Simulation summary

According to r2SCAN meta-GGA, Mg3SSe2 (P3m1) has an effective mass of electrons of 0.24 m_e.
At the DFT (PBEsol) level, lanthanum silver silicide (LaAg3Si2) (P6/mmm) shows a lattice constant a of 5.716 angstrom, a c of 4.044 angstrom, a mass density of 7.527 g/cc and a nearest-neighbor distance averaged over all atoms of 2.725 angstrom.
According to PET-OMat-S (machine-learned potential), L12 NbCo3 (Pm-3m) has a VRH shear modulus G of 109.0 GPa, a VRH-averaged elastic modulus E of 276.7 GPa, an elastic stiffness constant C11 of 291.5 GPa, an elastic stiffness constant C12 of 153.8 GPa and an elastic stiffness constant C44 of 148.4 GPa.
According to DFT (PBEsol), cesium chromium iodide (CsCrI3) (P63/mmc) has a mass density of 5.088 g/cc, a nearest-neighbor distance averaged over all atoms of 3.053 angstrom, a lattice constant a of 7.975 angstrom, a c of 6.703 angstrom and a d_avg (I site to first-shell neighbours) of 2.819 angstrom. As measured, it has a = 8.107, c = 6.917 Å (diffraction structure refinement).
At the r²SCAN+D3(BJ)-ATM level, chalcopyrite CuGaTe2 (I-42d) (-1.6% biaxial strain in the (001) plane) shows a strain energy Es of 3.598 meV per atom and a mean biaxial stress (tension positive) of -1.336 GPa.
At the revTPSS level, hafnium zirconium nitride (Hf4ZrN5) (I4/mmm) shows a DOS within ~0.2 eV of EF of 0.306 states/eV per atom.
According to SCAN, calcium fluoride (CaF2) (Pmc21) (remark: doubtful: it includes the strain energy of another functional's geometry) has a heat of formation of -4.0 eV/atom. Experiment gives CaF2 (Fm-3m) a formation enthalpy of -1220 kJ/mol, or -4.215 eV/atom (298 K).
According to MACE-MPA-0 (machine-learned potential), CrB-type YSi (Cmcm) has a cell volume per atom of 22 Å³/atom.
At the PET-MAD-S 1.6 (machine-learned potential) level, indium gallium antimonide (In3GaSb4) (R3m) shows a heat of formation of -0.2 eV/atom.
At the DFT (PBEsol) level, Al4AsSb3 (Cmmm) shows a DOS within ~0.2 eV of EF of 0.454 states/eV per atom.
According to EAM (force field), PdAu intermetallic (R-3m) (+1% biaxial strain in the (0001) plane) has a strain energy Es of 2.069 meV per atom and a mean biaxial stress (tension positive) of 2.038 GPa.
At the DFT (PBE) level, CdZnNI (R3m) shows a cell volume per atom of 20 Å³/atom.